{"formula": "Sr3Pt3Zn2", "sg": "Cmcm", "xc": "DFT-r2SCAN", "magnetic moment per atom [μB per atom]": 0.00}
{"formula": "Tb2Pd5Ge2", "sg": "P4/mmm", "xc": "DFT-r2SCAN", "K0 [GPa]": 132}
{"formula": "Zn16Hf15MoO48", "sg": "P1", "xc": "DFT-r2SCAN", "remark": "the magnetic order is undecided", "maximum local moment m_max [Bohr magnetons]": 1.05, "magnetic polarization J [T]": 0.02, "E(lowest non-FM order) − E(FM) [meV per magnetic atom]": 0.0}
{"formula": "HfGa2-type TiAl2", "xc": "DFT-r2SCAN", "degree of current spin polarization (negative when minority-spin dominated) [%]": 0.00, "lowest Drude plasma frequency in any crystal direction [eV]": 2.70, "maximum plasma frequency over all directions [eV]": 3.66, "ρλ product [10⁻¹⁶ Ω m²]": 21.2, "best-axis ρλ product [10⁻¹⁶ Ω m²]": 17.6, "ρλ along the worst axis [10⁻¹⁶ Ω m²]": 35.5}
{"formula": "Ca4HfN4", "sg": "P-1", "xc": "HSE06 with spin-orbit coupling where it matters, at 300 K", "valence-band DOS effective mass md* from HSE06 [m_0]": 2.98}
{"formula": "Al4SiC4", "sg": "P6_3mc", "case": "Rh in an interstitial position", "xc": "r²SCAN, against HSE06's band edges", "donor energy level below the bottom of the conduction band [eV]": 1.13, "acceptor level above the VBM [eV]": 1.07, "energy separation between the deepest defect level and the nearest band edge [eV]": 0.87}
{"formula": "KCaBr3", "sg": "Pnma", "xc": "r²SCAN+rVV10", "K0 [GPa]": 22}
{"formula": "Ti2InN MAX phase", "xc": "r²SCAN+rVV10", "cell volume per atom [Å3/atom]": 14.2}
{"formula": "PtAsP(201) surface", "sg": "P2_13", "xc": "DFT-r2SCAN", "E_surf [J/m²]": 1.68}
{"formula": "Rb2SnAs2", "sg": "Ibam", "xc": "derived from HSE06, and from the study of doping limits (r²SCAN+rVV10, against HSE06's band edges)", "energy difference between the n-type and p-type doping limits [eV]": 2.12}
{"formula": "Rb3TaO4", "sg": "Pnma", "xc": "DFT-HSE06", "calculated band gap [eV]": 5.16}
{"formula": "InAlN2", "sg": "Pmc21", "case": "interstitial Cu", "xc": "the study of a defect (r²SCAN, against HSE06's band edges)", "defect formation energy at mid-gap under the most favorable growth conditions [eV]": 2.98, "copper interstitial defect formation energy relative to the pure element, with the Fermi level at midgap [eV]": 2.75}
{"formula": "ZnGa4Sb4Te", "sg": "R3m", "xc": "DFT-r2SCAN", "formation energy [eV/atom]": -0.29}
{"formula": "BaLa2PtO5", "sg": "P4/mbm", "xc": "DFT-r2SCAN", "magnetic moment per atom [μB per atom]": 0.00}
{"formula": "NbPd6Ag", "sg": "P4/mmm", "case": "(001) surface", "xc": "DFT-r2SCAN", "E_surf [J/m²]": 1.42}
{"formula": "L12 MnPt3", "sg": "Pm-3m", "xc": "DFT-r2SCAN", "formation energy [eV/atom]": -0.52}
{"formula": "ScTiO", "sg": "P4/nmm", "xc": "DFT-r2SCAN", "maximum local moment m_max [Bohr magnetons]": 0.59, "magnetic polarization J [T]": 0.00, "modulus of the electron spin polarization P(EF) [%]": 0.00, "E(lowest non-FM order) − E(FM) [meV per magnetic atom]": -32}
{"formula": "SrAl2Sb2O7", "sg": "R32", "xc": "DFT-r2SCAN", "formation energy [eV/atom]": -2.54}
{"formula": "CuGa5Te8", "sg": "C2", "xc": "r²SCAN+rVV10", "magnetic moment per atom [μB per atom]": 0.00}
{"formula": "Sr4Zr3O10", "sg": "Pbca", "xc": "DFT-r2SCAN", "position of the hole polaron level relative to the valence band edge [eV]": 1.97, "stabilisation energy of the self-trapped hole relative to the delocalised hole [eV]": 0.74, "STH level depth on oxygen [eV]": 1.97}
{"formula": "K16TiSi7Se8S16", "sg": "Cm", "xc": "r²SCAN+rVV10", "formation energy [eV/atom]": -1.29}
{"formula": "n = 3 Ruddlesden–Popper Sr4Ti3O10", "case": "start: r²SCAN", "xc": "GW (G0W0@r²SCAN)", "calculated band gap [eV]": 3.68, "experiment": "Sr4Ti3O10 (I4/mmm): band gap = 3.39 eV (film, 49.3 nm, in the basal plane, ellipsometry and reflectivity)"}
{"formula": "Tl2ThSe3", "sg": "P21/m", "xc": "r²SCAN+rVV10", "calculated band gap [eV]": 1.68}
{"formula": "Ti7Ta(CO3)16", "sg": "P-1", "xc": "DFT-r2SCAN", "remark": "the magnetic order is undecided", "maximum local moment m_max [Bohr magnetons]": 0.11, "magnetic polarization J [T]": 0.01, "modulus of the electron spin polarization P(EF) [%]": 70}
{"formula": "Hf3MoCu2", "sg": "Cmmm", "xc": "DFT-r2SCAN", "weighted surface energy of the Wulff shape [J/m²]": 2.021, "equilibrium crystal shape (ECS) flatness": 1.08, "elongation of the equilibrium crystal shape": 1.03, "sphericity of the Wulff shape": 0.95, "formation energy ΔEf for a 5 nm crystallite [eV/atom]": 0.159}
{"formula": "Ti4N5", "sg": "I4/m", "xc": "DFT-r2SCAN", "elongation of the equilibrium crystal shape": 1.02, "equilibrium crystal shape (ECS) flatness": 1, "proportion of the equilibrium particle surface occupied by the dominant facet type [%]": 52, "weighted surface energy of the Wulff shape [J/m²]": 1.333, "formation energy ΔEf for a 5 nm crystallite [eV/atom]": -1.606, "sphericity of the Wulff shape": 0.85}
{"formula": "Mg2CdSe3(101) surface", "sg": "Cc", "xc": "r²SCAN+rVV10", "E_surf [J/m²]": 0.58}
{"formula": "Ti5Ir3", "sg": "P4/mmm", "xc": "DFT-r2SCAN", "K0 [GPa]": 201}
{"formula": "Hf2Te", "sg": "C2/m", "xc": "r²SCAN+rVV10", "magnetic moment per atom [μB per atom]": 0.00}
{"formula": "NdCrO3", "sg": "Pnma", "xc": "r²SCAN+U", "K0 [GPa]": 193}
{"formula": "ordered FeGa0.2Al0.8", "sg": "P4/mmm", "case": "nonmagnetic calculation", "xc": "DFT-r2SCAN", "ρ_calc [g/cm³]": 6.59, "energy of cohesion [eV/atom]": 4.06, "density of states at the Fermi level [per eV per atom]": 1.40}
{"formula": "PrZnAl", "sg": "C2/m", "case": "(31-2) surface", "xc": "DFT-r2SCAN", "E_surf [J/m²]": 1.06}